DFT results

* Ga₂B₃NP₄ in R3m: r2SCAN density of states within about 0.2 eV of the Fermi level 0.047 states/eV per atom
* Hf₂Pt₂GaBi in Pmn2₁: HSE06 calculated band gap 1.17 eV
* HOF in P2₁2₁2₁: HSE12 calculated band gap 7.22 eV
* MgAgAs-type ErNiSb: PBEsol volume 20.4 Å³ per atom; vs experimental value: volume = 20.55 Å³/atom (diffraction)
* Hg₂Cd₃S₃Se₂ in R3m: SOGGA calculated band gap 0.00 eV
* IrCu₂Al₄ in Cmmm, 6 GPa: HSE06 volume 13.9 Å³ per atom
* GeSi5 in P-3m1, -1% uniaxial strain along [0001]: PBEsol (remark: doubtful: the gap is so narrow that the bands may be inverted) hole mass (harmonic mean over directions) 0.189 m_e
* CoNiAlSi₂ in Pm: HSE12s density of states within about 0.4 eV of the Fermi level 0.166 states/eV per atom
* Ba₆CaAu in I4/mmm: WC (remark: doubtful: it includes the strain energy of another functional's geometry) formation energy 0.07 eV per atom
* Ba2Ni3O5 in Immm, on the lattice of Ba2Cu3O5: PBEsol+DMFT largest lasting moment of a d shell in the paramagnet 1.879 μB, largest instantaneous moment of a d shell 1.913 μB
* Cs₂H₂Te in C2/c, (010)-plane biaxial strain: +1%: r2SCAN volume 35.7 Å³ per atom
* Pt₃Ag₂Cu₂ in C2/m: LDA (remark: doubtful: it includes the strain energy of another functional's geometry) formation energy 0.00 eV per atom